Calculations on CsRbGeF6 [No. 216] with SevenNet-0 (machine-learned potential) yield a volume of 20.2 Å³/atom.
Calculations on CdHgZnS3 [No. 156] with Stillinger-Weber (force field) yield a shear modulus (Hill average) of 32.73 GPa, a Young's modulus (Hill average) of 86.00 GPa, an elastic constant C11 of 127.5 GPa, an elastic constant C12 of 53.31 GPa, an elastic constant C13 of 50.87 GPa and an elastic constant C33 of 127.8 GPa.
Calculations on the (11-20) surface of Si2GeSn [R3m] (4.1 Å film, hydrogen-capped) with GGA-PBEsol yield an electron affinity of 3.06 eV.
Calculations on the point defect Mn_W in WMoGe2Si2 [No. 99] (1 in 4) with GGA-PBEsol yield a density of states within about 0.4 eV of the Fermi level of 0.227 states/eV per atom, a spin polarisation near the Fermi level of 7.96 %, a net spin moment of the cell of 0.796 μB and a largest spin moment on one atom of 0.945 μB.
With PET-OMat-S (machine-learned potential), we obtain for the neutral point defect Al_i in dhcp Al [No. 194] (48-atom cell, from the pure elements) a formation energy of 2.58 eV.
With MACE-MPA-0 (machine-learned potential), we obtain for the neutral point defect Sb_Mg in SrMg2Sb2 [No. 164] (30-atom cell, from the pure elements) a formation energy of 1.95 eV.
When bulk Mg2Sn (antifluorite, Fm-3m) is measured, the band gap is 0.21 eV (298 K). Calculations on antifluorite Mg2Sn(110) [No. 225] (9.5 Å film) with PBE+D3(BJ) (remark: doubtful: the gap is so narrow that the bands may be crossed or inverted) yield a calculated band gap of 0.12 eV.
With r²SCAN, we obtain for the neutral point defect Cl_I in CsRbClI [No. 99] (32-atom cell) a mean outward shift of the defect site's first shell of neighbours of -0.231 Å and a largest shift of a host atom of 0.416 Å.
With r²SCAN, we obtain for the (111) surface of vacancy-ordered double perovskite Rb2TeCl6 [Fm-3m] (6.1 Å film) (remark: doubtful: it includes the strain energy of another functional's geometry) a surface energy of 0.08 J/m2.
With GGA-PBE, we obtain for the point defect Si_Sb in Ga4P2AsSb [No. 156] (1 in 4) (remark: doubtful: the moment doesn't fit the electron count, so bands are partly filled on this k-mesh) a net spin moment of the cell of 0.554 μB and a largest spin moment on one atom of 0.051 μB.
Calculations on a sheet of Sn3SSe5 [R3] (1 layer) with r²SCAN (remark: doubtful: it includes the strain energy of another functional's geometry) yield a formation energy of -0.43 eV/atom.
With PBEsol+D3, we obtain for the neutral point defect Vac_Sb (site 3 of 5) in Ga4AlSb5 [No. 8] (30-atom cell, from the pure elements) (remark: doubtful: it includes the strain energy of another functional's geometry) a formation energy of 3.10 eV.
Calculations on a (111) film of Mg2Ge (about 11 Å thick, with Be for the outermost Mg) with GGA-PBEsol yield a mean distance to the nearest neighbour of 2.681 Å, a height between the outermost atoms of 7.715 Å and a distance from a replaced site to the nearest atom of the rest of the film of 2.600 Å.
With PET-OMat-S (machine-learned potential), we obtain for the neutral point defect Vac_Ba in BaAlBO3F2 [No. 190] (48-atom cell, from the pure elements) a formation energy of 10.56 eV.
With GGA-PBEsol, we obtain for Ta2NbCN2(010) [No. 38] (13.7 Å film) a work function of 4.50 eV.
Calculations on In2AlSb3(100) [No. 119] (9.1 Å film) with PBE+D3 yield an electron affinity of 3.87 eV.
With SevenNet-0 (machine-learned potential), we obtain for HfTiSi2(010) [No. 26] (15.3 Å film) a surface energy of 2.12 J/m2.
With HSE06@PBE, we obtain for WMoS3Se [No. 156] a calculated widest gap near the Fermi level of 1.158 eV and a calculated gap between filled and empty levels of 1.158 eV.
Calculations on a two-dimensional crystal of NaBiCl4 with GGA-PBEsol yield an ionization energy of 7.51 eV.
Experimentally, CrCl3 (P3212) has a volume of 22.60 Å³/atom (diffraction). Calculations on monoclinic CrCl3 with rev-vdW-DF2 yield a volume of 22.0 Å³/atom.
Calculations on the (100) surface of Zr2Ti2NbN5 [C2/m] (4.5 Å film) with GGA-PBEsol yield a work function of 3.71 eV.
Calculations on Al substituting for Sn (next to 1 C) in Sn2CGe [Cm] (1 in 18) with revPBE+D3(BJ) (remark: doubtful: it includes the strain energy of another functional's geometry) yield a substitution energy of -0.78 eV.
Calculations on VNbO4 [No. 14] with GGA-PBEsol yield a density of states within about 0.4 eV of the Fermi level of 0.443 states/eV per atom, a spin polarisation near the Fermi level of 70.21 % and a largest spin moment on one atom of 1.296 μB.
With MEAM (force field), we obtain for Pt2Mo-type VNi2(010) (5.3 Å film) a surface energy of 2.54 J/m2.